DFT results

At the DFT (PBE) level, Y2ScInN4 [R3m] (under -3.6% of biaxial strain in the (0001) plane) shows a lattice constant a of 3.265 Å and a lattice constant c of 33.22 Å.
According to PET-MAD-S 1.6 (machine-learned potential), CuPt-ordered GaAs0.5Sb0.5 (11-20) [R3m] (d_slab = 8.3 Å) has a surface energy of 0.56 J/m².
At the HSE06@PBE level, BAlNP (11-20) [R3m] (d_slab = 4.7 Å) shows an ionization potential of 5.71 eV.
At the RPBE level, α-GeTe shows a calculated smallest direct gap of 0.420 eV.
According to rev-vdW-DF2, an isolated sheet of beta-MgCl2 (4 ML) has a calculated band gap of 5.55 eV. In the lab, bulk MgCl2 (R-3m) shows a band gap of 7.5 eV (estimated from Cl K X-ray emission and absorption spectra).
At the Tersoff (force field) level, α-cristobalite SiO2 (100) [P4_12_12] (d_slab = 10.2 Å) shows a surface energy of 1.98 J/m². In the lab, SiO2 (phase not stated) shows a mean surface energy of 0.287 J/m².
According to DFT (PBEsol), Si2CGe (100) [Pmn2_1] (d_slab = 8.6 Å) has a calculated smallest direct gap of 0.738 eV.
At the DFT (PBEsol) level, tetragonal WSi2 shows a formation energy of -0.45 eV per atom. In experiments on WSi2 (I4/mmm), the formation enthalpy is -0.318 eV/atom (C11 tetragonal).